Simulation summary

PBEsol+U predicts that Mg₃Se₂Te (space group Imm2) has a one-third of the trace of the high-frequency dielectric tensor of 5.094 and a directionally averaged long-wavelength refractive index of 2.257.

EV93 predicts that LiCaBN2 (space group I-4m2) has a one-third of the trace of the high-frequency dielectric tensor of 3.033, a directionally averaged long-wavelength refractive index of 1.741 and a birefringence Δn (n_e − n_o) of 0.202.

DFT (PBEsol) gives Rb2AgNbO4 (space group I-4) a one-third of the trace of the high-frequency dielectric tensor of 3.527, a directionally averaged long-wavelength refractive index of 1.878 and a birefringence Δn (n_e − n_o) of -0.032.

LDA+U predicts that Rb₂ZnCl₂Br₂ (space group I4/mmm) has a one-third of the trace of the high-frequency dielectric tensor of 3.216, a directionally averaged long-wavelength refractive index of 1.794 and a birefringence Δn (n_e − n_o) of -0.006.

DFT (r2SCAN) predicts that CsPbTlCl₆ (space group P312) has a one-third of the trace of the high-frequency dielectric tensor of 2.844 and a directionally averaged long-wavelength refractive index of 1.686.

DFT (r2SCAN) predicts that ThCl4 (space group I41/amd) has a one-third of the trace of the high-frequency dielectric tensor of 3.556, a directionally averaged long-wavelength refractive index of 1.886 and a birefringence Δn (n_e − n_o) of -0.094.

DFT-LDA gives chalcopyrite AgGaS₂ (remark: doubtful) a one-third of the trace of the high-frequency dielectric tensor of 7.720 and a directionally averaged long-wavelength refractive index of 2.779. When AgGaS2 (I-42d) is measured, the electronic permittivity is 5.7 (optical reflectivity) and the refractive index is 2.32 (chalcopyrite).

DFT (PBEsol) predicts that MgInAlSe4 (space group I-4) has a one-third of the trace of the high-frequency dielectric tensor of 6.238, a directionally averaged long-wavelength refractive index of 2.498 and a birefringence Δn (n_e − n_o) of 0.038.

DFT (r2SCAN) gives ordered Ba₂MgSb₁.₅As₀.₅ (space group Cm) (remark: doubtful) a one-third of the trace of the high-frequency dielectric tensor of 8.541 and a directionally averaged long-wavelength refractive index of 2.923.

DFT (r2SCAN) gives MgZn3STe2Se (space group Pmm2) a one-third of the trace of the high-frequency dielectric tensor of 6.271 and a directionally averaged long-wavelength refractive index of 2.504.

AK13 predicts that K₂TlAsCl₆ (space group R3) has a one-third of the trace of the high-frequency dielectric tensor of 2.975 and a directionally averaged long-wavelength refractive index of 1.725.

EV93 predicts that BaSrAuAs (space group F4̄3m) (remark: doubtful) has a one-third of the trace of the high-frequency dielectric tensor of 17.55 and a directionally averaged long-wavelength refractive index of 4.189.

DFT (PBEsol) gives AgInAt₄ (space group I4̄) (remark: doubtful) a one-third of the trace of the high-frequency dielectric tensor of 6.445 and a directionally averaged long-wavelength refractive index of 2.539.

DFT (r2SCAN) predicts that RbLi₂BiCl₆ (space group R3̄) has a one-third of the trace of the high-frequency dielectric tensor of 2.711, a directionally averaged long-wavelength refractive index of 1.647 and a birefringence Δn (n_e − n_o) of -0.162.

r2SCAN+D3(BJ)-ATM gives KBa₂TaO₅ (space group Immm) a one-third of the trace of the high-frequency dielectric tensor of 3.825 and a directionally averaged long-wavelength refractive index of 1.956.

DFT (PBEsol) gives ordered Mo₀.₇₅W₀.₂₅O₃ (space group P1) (under biaxial strain of +1.5% in the (001) plane) (remark: doubtful) a one-third of the trace of the high-frequency dielectric tensor of 5.942 and a directionally averaged long-wavelength refractive index of 2.438.

DFT (r2SCAN) predicts that orthorhombic AgCNS (space group Pnnm) (-3% biaxial strain in the (001) plane, other dimensions held) has a one-third of the trace of the high-frequency dielectric tensor of 3.904 and a directionally averaged long-wavelength refractive index of 1.976.

EV93 gives MgSnBr₆ (space group R3̄) (under biaxial strain of +1.5% in the (0001) plane) a one-third of the trace of the high-frequency dielectric tensor of 4.359 and a directionally averaged long-wavelength refractive index of 2.088.

DFT (PBEsol) predicts that Cu₂CdSiS₂Te₂ (space group C2) (remark: doubtful) has a one-third of the trace of the high-frequency dielectric tensor of 10.63 and a directionally averaged long-wavelength refractive index of 3.260.

DFT (PBEsol) gives AgTlGeF₆ (space group P312) (under biaxial strain of -1.5% in the (0001) plane) a one-third of the trace of the high-frequency dielectric tensor of 2.490, a directionally averaged long-wavelength refractive index of 1.578, a birefringence Δn (n_e − n_o) of -0.023 and a frequency of the lowest Γ-point optical mode (negative values denote imaginary frequencies) of -28.47 cm⁻¹.

DFT (r2SCAN) predicts that MgHgTe2 (space group I-42d) (remark: doubtful) has a one-third of the trace of the high-frequency dielectric tensor of 7.673 and a directionally averaged long-wavelength refractive index of 2.770.

DFT (PBEsol) predicts that GePbN2O (space group Cm) (remark: doubtful) has a one-third of the trace of the high-frequency dielectric tensor of 6.657 and a directionally averaged long-wavelength refractive index of 2.580.

DFT (PBEsol) gives Tl₂CdGeS₄ (space group I4̄2m) (remark: doubtful) a one-third of the trace of the high-frequency dielectric tensor of 8.288 and a directionally averaged long-wavelength refractive index of 2.879.

DFT (r2SCAN) gives ordered Ba₀.₂₅Sr₀.₅Ca₀.₂₅Se₀.₅S₀.₅ (space group P2/m) a one-third of the trace of the high-frequency dielectric tensor of 4.615 and a directionally averaged long-wavelength refractive index of 2.148.